{"compound": "Pb4CdTe5", "space_group": "I4/m", "method": "DFT-HSE06", "theoretical smallest direct gap [eV]": 1.499, "hole effective mass m_h* harmonically averaged over directions [m_0]": 0.208}
{"compound": "ordered Ge0.8Si0.2", "space_group": "R3m", "experiment": "Ge0.8Si0.2 (hexagonal (lonsdaleite, 2H) random alloy, P63/mmc): band gap 0.57 eV (nanostructure, 4 K, photoluminescence)", "method": "DFT-HSE06", "theoretical smallest direct gap [eV]": 1.006}